MACE-MPA-0 (machine-learned potential) run on Ti4IrNi3Si4 (No. 6) finished: volume per atom = 13.6 A^3/atom
DFT (LDA) run on NaLuS2 (No. 166) finished: volume per atom = 20.3 A^3/atom; vs measured: volume = 21.69 Å³/atom (300 K, diffraction)
rSCAN run on Li5NCl2 (No. 166), at 12 GPa finished: volume per atom = 11.1 A^3/atom
DFT-PBEsol run on Fe3Pt2Ni3 (No. 99), -1.5% uniaxial strain along [110] finished: volume per atom = 12.0 A^3/atom
DFT-PBEsol run on Na2SnPbI6 (P4/mmm) finished: volume per atom = 46.8 A^3/atom
DFT (LDA) run on Ta3NbC4 (No. 12), +2% biaxial strain in the (001) plane finished: volume per atom = 11.1 A^3/atom
PET-OMat-S (machine-learned potential) run on PdNi2 (P-3m1), -1% uniaxial strain along [0001] finished: volume per atom = 12.4 A^3/atom
DFT-PBE run on YInGa2O6 (P-3m1) finished: volume per atom = 12.5 A^3/atom
DFT-PBEsol run on TaVO4 (No. 47) finished: volume per atom = 10.9 A^3/atom
MACE-MPA-0 (machine-learned potential) run on KLaTi2O6 (No. 38) finished: volume per atom = 12.3 A^3/atom
SevenNet-l3i5 (machine-learned potential) run on rutile MgF2, started as Pnnm finished: volume per atom = 11.3 A^3/atom; vs measured: volume = 10.73 Å³/atom (diffraction)
DFT (LDA) run on GaAlAsBi (No. 24), -2% biaxial strain in the (001) plane finished: volume per atom = 25.6 A^3/atom
optB88-vdW run on TaP (No. 187) finished: volume per atom = 16.0 A^3/atom
MACE-MPA-0 (machine-learned potential) run on Cd4Be2S3Se3 (P3m1) finished: volume per atom = 23.8 A^3/atom
SevenNet-l3i5 (machine-learned potential) run on CuInSe2 (Pmn21), -2% biaxial strain in the (010) plane finished: volume per atom = 25.1 A^3/atom; vs measured: unstrained CuInSe2 (I-42d): volume = 24.30 Å³/atom (293 K, diffraction)
EAM (force field) run on Fe2PtNi5 (No. 123) finished: volume per atom = 11.3 A^3/atom
MEAM (force field) run on wurtzite AlN (P63mc), +1.5% biaxial strain in the (0001) plane finished: volume per atom = 10.6 A^3/atom; vs measured: unstrained AlN (P63mc): volume = 10.43 Å³/atom (diffraction)
PBE+D3 run on Te (No. 12) finished: volume per atom = 31.9 A^3/atom; vs measured: Te (P3221): volume = 33.77 Å³/atom (diffraction)
DFT-PBE run on LiZnSb (No. 129), +0.5% biaxial strain in the (100) plane finished: volume per atom = 21.1 A^3/atom
PET-OMat-S (machine-learned potential) run on zinc-blende GaAs (F-43m), -1.6% biaxial strain in the (001) plane finished: volume per atom = 23.4 A^3/atom; vs measured: unstrained GaAs (F-43m): volume = 22.59 Å³/atom (diffraction)
PET-OMat-S (machine-learned potential) run on CdS (P63mc) finished: volume per atom = 26.2 A^3/atom; vs measured: CdS (F-43m): volume = 24.81 Å³/atom (diffraction)
optB86b-vdW run on ZrSiC2 (P63mc) finished: volume per atom = 13.3 A^3/atom
DFT-PBEsol run on Li2VNbO6 (No. 146) finished: volume per atom = 9.9 A^3/atom
CHGNet 0.3.0 (machine-learned potential) run on Rb2PtS2 (No. 71), -1.2% uniaxial strain along [100] finished: volume per atom = 27.5 A^3/atom; vs measured: unstrained Rb2PtS2 (Immm): volume = 26.33 Å³/atom (diffraction)